Crystal & Symmetry & Case & experiment & Method & Remark & Result \\
\hline
FHHgO & Pnma & - & - & hybrid DFT (HSE06) & doubtful: two programs disagree under PBEsol & lowest Γ-point phonon frequency excluding acoustic modes (imaginary reported as negative) -107.3 cm-1 \\
Ba₃Bi₂CaSn₂ & Fmmm & - & - & r2SCAN+SOC & - & density of electronic states g(E) within roughly 0.4 eV on either side of the Fermi level 0.493 states/eV per atom \\
SSe₂ & C2 & -1.2% equibiaxial strain in (010) & - & r2SCAN+D3(BJ) & doubtful: two programs disagree under rev-vdW-DF2 & lattice parameter along the a axis 7.242 Å; lattice constant b 4.539 Å \\
Ti3Ta2NbMn3Ru3 & Cmm2 & - & - & PET-OMat-S (machine-learned potential) & - & G_Hill 97.43 GPa; modulus of elasticity (Hill average) 253.1 GPa; max. Γ phonon freq. (computed cell) 323.3 cm-1; enthalpy of mixing ΔH_mix from the P4mm end members TiNbMnRu and TiTaMnRu 0.821 meV atom⁻¹; Poisson's ratio (Voigt–Reuss–Hill average) 0.299; isotropic aggregate V_P 5.789 km s⁻¹ \\
La2NiZn & R3m & - & - & DFT-LDA & - & density of electronic states g(E) within roughly 0.2 eV on either side of the Fermi level 1.075 states/eV per atom; average Fermi velocity 2.860 10⁵ m/s \\
cubic CTa & - & under uniaxial strain of -1.5% in the [111] direction & - & PET-MAD-S 1.6 (machine-learned potential) & without LO-TO splitting & highest optical phonon frequency at Γ 521 cm-1 \\
NbS₈W₃ & R3̄m & - & - & GFN1-xTB (tight binding) & - & C33 94.68 GPa; C44 9.02 GPa; max. Γ phonon freq. (computed cell) 405.5 cm-1; Poisson's ratio (Voigt–Reuss–Hill average) 0.275 \\
MgS & P4₂/mnm & +2% equibiaxial strain in (110) & - & DFT (PBEsol) & - & lowest Γ-point phonon frequency excluding acoustic modes (imaginary reported as negative) 47.27 cm-1; average lattice thermal conductivity at 300 K 16.48 W/(m K); κ_lat ⊥ c at 300 K 14.42 W/(m K); c-axis phonon thermal conductivity κ_ph at T = 300 K 20.61 W/(m K); isotopically pure lattice thermal conductivity κ_pure at 300 K, averaged over x, y and z 16.97 W/(m K) \\
K2NaIrH6 & Fm-3m & +1.6% biaxial strain in the (110) plane & - & DFT-LDA & - & atomic volume 12.4 Å³/atom \\
C40 Si₂W & - & +2% equibiaxial strain in (101̄0) & - & optB88-vdW & - & lowest Γ-point phonon frequency excluding acoustic modes (imaginary reported as negative) 127.1 cm-1 \\
GeSi₄Sn₃ & Cmm2 & +3% equibiaxial strain in (001) & - & hybrid DFT (HSE06) & doubtful & theoretical band gap 0.26 eV \\
ZnLa2 & Cmcm & - & - & PET-MAD-S 1.6 (machine-learned potential) & doubtful: it relaxed to a cell whose proportions differ from the given one's by over 8% & lowest Γ-point phonon frequency excluding acoustic modes (imaginary reported as negative) -32.60 cm-1 \\
pyrite-type GeO₂ & - & - & GeO2 (P42/mnm): volume = 9.21 Å³/atom (diffraction) & DFT (PBEsol) & - & atomic volume 8.7 Å³/atom \\
Br₃ClF₄K₂Ti₂ & I4mm & - & - & DFT-LDA & - & magnetic moment per atom 0.17 μB per atom \\
ScO2 & C2/m & - & - & MS2 & - & theoretical minimum vertical band gap 4.129 eV \\
AgF₅Fr & C2/m & +2% equibiaxial strain in (010) & - & DFT (PBEsol) & without LO-TO splitting & highest optical phonon frequency at Γ 593 cm-1 \\
Cu2O & Pn-3m & - & volume = 12.97 Å³/atom (diffraction) & hybrid DFT (HSE06) & - & atomic volume 13.1 Å³/atom \\
PtW₄ & R3̄m & constrained to the V₄Pt lattice & - & hybrid DFT (HSE06) & - & density of electronic states g(E) within roughly 0.2 eV on either side of the Fermi level 0.609 states/eV per atom \\
Ca₂Pd₃Zn & R3̄m & - & - & MACE-MPA-0 (machine-learned potential) & - & formation energy per atom -0.73 eV atom⁻¹ \\
Sc2Cl2I3Br & P1 & - & - & rVV10 & doubtful & electron effective mass 1.46 m0 \\
Cu₄MnSe₄ & I4̄2m & - & - & DFT (r2SCAN) & without LO-TO splitting & highest optical phonon frequency at Γ 249 cm-1 \\
Fe2Co & I4/mmm & - & - & hybrid DFT (HSE06) & - & atomic volume 12.0 Å³/atom \\
L12 Pd₃Pt & - & -1% equibiaxial strain in (001) & - & MS-B86bl & - & density of electronic states g(E) within roughly 0.2 eV on either side of the Fermi level 1.761 states/eV per atom; elastic strain energy 1.600 meV atom⁻¹; average in-plane stress (σ_xx + σ_yy)/2 (tensile > 0) -2.025 GPa \\
MgSc2Cd & P4/mmm & - & - & LAK & - & atomic volume 23.2 Å³/atom \\